Simulation summary

At the VASP (PBE) level, Pd grown at 505 K and 0.5 ML/s on Pd(100) under a strain of −2% shows a surface diffusion barrier on terraces of 0.698 eV, a log10 of the island density in cm⁻² of 12.23, a seed-layer fraction not covered at 1 monolayers of 23.9 % and a share of atoms swapped into the seed layer of 0.0 %.
According to r2SCAN, LaNiGaGe₂ in I4mm, No. 107 has a net spin moment of 0.00 μB/atom.
At the HSE06+D3 level, BiNbO₃Cl₂ in C2/m, No. 12 shows an average volume per atom of 18.5 Å3/atom.
At the VASP (PBEsol with hybrid band edges) level, 4H-SiC:Al ([Al] = 10^17 cm⁻³, growth temperature 1600 °C, anion share 1) shows a base-10 logarithm of the hole concentration per cm³ of 15.26, an EA − EV of 0.354 eV, a log₁₀(compensating charge density/cm⁻³) of 12.36 and a dopant supersaturation of -1.54 eV.
At the r2SCAN level, PdPtSn2 in P-3m1 shows an average volume per atom of 20.3 Å3/atom.
According to r2SCAN, La₃ThPO₅ in P3m1, No. 156 has an average volume per atom of 18.0 Å3/atom.
At the r2SCAN level, Rb₄CdO₃ in R3c, No. 161 shows a net spin moment of 0.00 μB/atom.
According to r2SCAN, the CsTh₃Sb₄ (0001) surface in R3̄m, No. 166 has a surface energy per unit area of 0.35 J/m2.
At the r2SCAN level, CdPbSb2P12 in Pnma shows a formation energy per atom of -0.02 eV/atom.
At the r2SCAN level, ZrCuGeAs in P4/nmm, No. 129 shows a ρ of 7.54 g/cm^3, an energy relative to competing phases of 2 meV/atom, an E_coh per atom of 4.75 eV/atom and a total DOS at the Fermi energy of 0.14 per eV per atom.
According to VASP (PBEsol with hybrid band edges), Ge-doped GaAs (10^18.5 cm⁻³) grown at 480 °C with an anion share of 0 has a base-10 logarithm of the hole concentration per cm³ of 17.77, a log₁₀(compensating charge density/cm⁻³) of 18.04, a decimal logarithm of the solubility in atoms per cubic centimetre of 18.92 and a dopant supersaturation of -0.0667 eV.
According to VASP (PBEsol with hybrid band edges), CuI with a CuBr content of 20% and lithium doping of 10^16.5 cm⁻³, for a growth temperature of 260 °C and an anion share of 0.92 has a base-10 logarithm of the hole concentration per cm³ of 18.82 and a log₁₀(compensating charge density/cm⁻³) of 17.46.
At the HSE06+D3 level, defect chalcopyrite ZnIn₂Te₄ shows a net spin moment of 0.00 μB/atom.
At the r2SCAN level, ordered K₀.₅Na₀.₅MgH₃ in Fm3̄m, No. 225 shows a formation energy per atom of -0.32 eV/atom.
At the r2SCAN level, NaCaSb₃O₉ in P1̄, No. 2 shows a formation energy per atom of -1.92 eV/atom.
According to VASP (PBEsol with hybrid band edges), (Mg, In)-codoped GaN (10^15 and 10^19 cm⁻³, respectively) grown at 1050 °C with anion share 1 under a hydrogen partial pressure of 10^0 bar and post-annealed at 1050 °C (remark: hydrogen from H2 or its compound with the anion, whichever gives it the lower chemical potential) has an EA − EV of 0.529 eV.
According to r2SCAN+rVV10, CoTiTe in F4̄3m, No. 216 has a ρ of 7.73 g/cm^3, an E_coh per atom of 4.51 eV/atom and a total DOS at the Fermi energy of 1.15 per eV per atom.
According to r2SCAN, BaPb3ZnF10 in I4mm has a ρ of 7.16 g/cm^3, an energy relative to competing phases of 7 meV/atom and an E_coh per atom of 4.28 eV/atom.
According to our DFT code (PBEsol), HfO2: monoclinic HfO2 with 1 Ag, 1 C, 1 O and 1 H added, in charge state +2, structure 152d85 has an energy relative to the starting structure of -6.08 eV.
According to r2SCAN, LaMgGa in P6̄2m, No. 189 has an average volume per atom of 25.6 Å3/atom. In experiments on LaMgGa (P-62m), the volume is 25.56 Å³/atom (diffraction).
At the r2SCAN level, the BaRh (101̄0) surface in P6₃/mmc, No. 194 shows an E_vac − EF of 1.87 eV.
According to the study of a defect (r2SCAN+rVV10, against HSE06's band edges), the H interstitial in BiSb₃Se₆ in Pmn2₁, No. 31 has a defect formation energy at mid-gap under the most favorable growth conditions of 1.03 eV.
According to our DFT code (PBEsol), defective MoS₂ monolayer with 2 extra O, 2 extra H and 2 missing S (model 127107) has an energy relative to the starting structure of -3.01 eV.
At the r2SCAN+D4 level, ThTeIF in P21/m shows a ρ of 7.59 g/cm^3.